First-principles data

At the DD-RSH-CAM level, RbSrAs (P4/nmm) shows a calculated band gap of 1.7 eV. At the SevenNet-l3i5+D3(BJ) (machine-learned potential) level, dehydroxylated pyrophyllite (Al2Si4O11) (P-1, #2) ([010] axis strained uniaxially by -0.75%) (remark: without LO-TO splitting) shows a highest optical phonon frequency at Γ of 1108 cm-1. According to DFT-r2SCAN, stannite Cu2HgGeTe4 (remark: without LO-TO splitting) has a highest optical phonon frequency at Γ of 223 cm-1. According to PET-OMat-S (machine-learned potential), K2AlTlI6 (R3) has an E_form of -1.1 eV atom⁻¹. At the MGGAC level, trigonal YScZn2Ga2 (P-3m1, #164) shows a DOS within ~0.2 eV of EF of 0.421 states/eV per atom. At the DFT-HSE06 level, trigonal Ta2TiCo9 (P-3m1, #164) shows a DOS within ~0.4 eV of EF of 0.262 states/eV per atom and a highest zone-center phonon frequency of the computed cell of 322.6 cm-1. According to DFT-PBEsol, tetragonal CsRbHgO2 (I4mm, #107) has an εs of 8. According to DFT (LDA), hexagonal silver(I) telluride (Ag2Te) (P63/mmc, #194) has a DOS within ~0.2 eV of EF of 0.331 states/eV per atom. At the DFT-r2SCAN level, monoclinic In4Al3P6Sb (Cm, #8) (sheared by +3% between the [001] and [010] axes) shows an energy relative to the unstrained structure of 3.196 meV per atom and a τ_shear of 1.395 GPa. At the DFT-r2SCAN level, CuMn2SnO6 (R3) shows a lowest optical-branch frequency at the BZ center (negative for an imaginary mode) of -753.2 cm-1. According to r2SCAN+D3(BJ)-ATM, HgZn3S4 (Cm) (at 0.5 GPa) has an atomic volume of 21 Å³/atom. At the B3PW91 level, orthorhombic B5N3PAs (Imm2, #44) ((100)-plane biaxial strain: +4.5%) shows a calculated band gap of 1.3 eV. As measured, unstrained AuSn4 (Aea2) has a volume of 24.84 Å³/atom (diffraction). According to DFT-r2SCAN, eta-AuSn4 (Ccce, #68) ([100] axis strained uniaxially by -3%) has an atomic volume of 25 Å³/atom. According to DFT (LDA), trigonal Hf2VSe4Te2 (P3m1, #156) (remark: doubtful: it includes the strain energy of another functional's geometry) has an E_form of -0.9 eV atom⁻¹. At the DFT-HSE06 level, tetragonal AgNi2VS4 (P-42m, #111) (remark: doubtful) shows a calculated band gap of 1.3 eV. According to r2SCAN+SOC, orthorhombic CsSnH (Ama2, #40) (sheared by +0.75% between the [010] and [100] axes) has a calculated band gap of 0.8 eV.